Calculations on SnMnLi₂Cl₆ (space group R3) with DFT-HSE06 yield a calculated E_g^dir of 4.38 eV and a calculated E_gap with SO coupling of 4.17 eV.
Calculations on InYSeS (space group P6̄m2) with DFT-HSE06 yield a calculated E_g^dir of 2.36 eV and a calculated E_gap with SO coupling of 1.16 eV.
With DFT-HSE06, we obtain for BeLi₄Br₆ (space group Cc) a calculated E_g^dir of 6.05 eV and a calculated E_gap with SO coupling of 5.95 eV.
Calculations on delafossite silver indium oxide with GW (G₀W₀@r²SCAN) yield a calculated E_g^dir of 2.73 eV, a quasiparticle residue at the top of the valence band of 0.76, a QP renormalization factor Z_CBM of 0.81, a calculated E_gap with SO coupling of 1.83 eV and a calculated direct band gap with SOC of 2.70 eV. Measurements on AgInO2 (R-3m) find a smallest direct gap of 3.0 eV (3-layer polytype, powder, diffuse reflectance) and a band gap of 2.1 eV (3-layer polytype, powder, diffuse reflectance).
With DFT-HSE06, we obtain for C₆H₁₅NO₂ (space group P1̄) a calculated E_g^dir of 6.90 eV and a calculated E_gap with SO coupling of 6.78 eV.
With DFT-HSE06, we obtain for CoAgSe₂ (space group R3m) a calculated E_g^dir of 1.60 eV, a calculated E_gap with SO coupling of 0.57 eV and a calculated direct band gap with SOC of 1.55 eV.
Calculations on NiMgF₆ (space group R3̄m) with DFT-HSE06 yield a calculated E_g^dir of 4.32 eV and a calculated E_gap with SO coupling of 4.23 eV.
With DFT-HSE06, we obtain for Cr₄CdMgO₈ (space group F4̄3m) a calculated E_g^dir of 4.34 eV.
With DFT-HSE06, we obtain for Cs3Ca2Br3Cl4 (space group Immm) a calculated E_g^dir of 6.10 eV and a calculated E_gap with SO coupling of 5.84 eV.
With DFT-HSE06, we obtain for NiSrTeO₆ (space group P312) a calculated E_g^dir of 3.25 eV and a calculated E_gap with SO coupling of 3.18 eV.
Calculations on K3Fe2Cl8 (space group P-1) with DFT-HSE06 yield a calculated E_g^dir of 0.07 eV.
With DFT-HSE06, we obtain for ZnTl₂CsF₅ (space group I4/mcm) a calculated E_g^dir of 4.26 eV, a calculated E_gap with SO coupling of 4.13 eV and a calculated direct band gap with SOC of 4.16 eV.
With DFT-HSE06, we obtain for ScRa₂O₃F (space group I4mm) a calculated E_g^dir of 5.12 eV, a calculated E_gap with SO coupling of 4.87 eV and a calculated direct band gap with SOC of 5.04 eV.
With DFT-HSE06, we obtain for dizinc stannate (space group Cmmm) a calculated E_g^dir of 2.59 eV, a calculated E_gap with SO coupling of 2.49 eV and a calculated direct band gap with SOC of 2.59 eV.
With DFT-HSE06, we obtain for MgTl₂CsF₅ (space group Immm) a calculated E_g^dir of 4.85 eV, a calculated E_gap with SO coupling of 4.63 eV and a calculated direct band gap with SOC of 4.70 eV.
Calculations on C₆H₆NBr (space group P2₁/m) with DFT-HSE06 yield a calculated E_g^dir of 4.82 eV and a calculated E_gap with SO coupling of 4.78 eV.
With DFT-HSE06, we obtain for C₈H₁₄CuN₄O₆ (space group P2₁) a calculated E_g^dir of 4.71 eV.
With DFT-HSE06, we obtain for SnNa₂F₄ (space group C2/c) a calculated E_g^dir of 5.54 eV, a calculated E_gap with SO coupling of 5.36 eV and a calculated direct band gap with SOC of 5.53 eV.
Calculations on CsHg2PuBr8 (space group P-1) with DFT-HSE06 yield a calculated E_g^dir of 2.82 eV.
Calculations on IrRhSe₆ (space group P1̄) with DFT-HSE06 yield a calculated E_g^dir of 0.60 eV, a calculated E_gap with SO coupling of 0.46 eV and a calculated direct band gap with SOC of 0.60 eV.
With DFT-HSE06, we obtain for Ag₃AsF₆Br₂ (space group C2/m) a calculated E_g^dir of 2.97 eV and a calculated E_gap with SO coupling of 2.95 eV.
Calculations on ZnKCsCl₄ (space group P2₁/m) with DFT-HSE06 yield a calculated E_g^dir of 6.07 eV and a calculated E_gap with SO coupling of 6.07 eV.
Calculations on MnTeCl₆ (space group C2/m) with r²SCAN+U+rVV10 yield a calculated E_g^dir of 2.89 eV and a calculated E_gap with SO coupling of 2.59 eV.
Calculations on Ba(OH)Br (space group Pnma) with GW (G₀W₀@r²SCAN) yield a calculated E_g^dir of 7.03 eV, a quasiparticle residue at the top of the valence band of 0.79, a QP renormalization factor Z_CBM of 0.86, a calculated E_gap with SO coupling of 6.95 eV and a calculated direct band gap with SOC of 6.95 eV.
With DFT-HSE06, we obtain for RhNiSe₆ (space group P1̄) a calculated E_g^dir of 1.14 eV.
Calculations on Fr2ZnF4 (space group I4/mmm) with DFT-HSE06 yield a calculated E_g^dir of 7.13 eV, a calculated E_gap with SO coupling of 6.33 eV and a calculated direct band gap with SOC of 6.64 eV.
With DFT-HSE06, we obtain for PuAc₂Ca₃N₆ (space group C2/m) a calculated E_g^dir of 1.83 eV.
With DFT-HSE06, we obtain for SrMnGe2S6 (space group C2/c) a calculated E_g^dir of 2.86 eV.
With DFT-HSE06, we obtain for calcium gadolinium aluminate (space group I4mm) a calculated E_g^dir of 4.98 eV. Experimentally, CaGdAlO4 (I4/mmm) has a band gap of 4.5 eV (single crystal).
With r²SCAN+rVV10, we obtain for iodine(III) chloride (space group P1̄) a calculated E_g^dir of 1.81 eV and a calculated E_gap with SO coupling of 1.74 eV.
With DFT-HSE06, we obtain for Mn₄CaO₆ (space group P2₁) a calculated E_g^dir of 2.18 eV.
With DFT-r2SCAN, we obtain for NaPtPS4 (space group I4/mcm) a calculated E_g^dir of 1.96 eV and a calculated E_gap with SO coupling of 1.72 eV.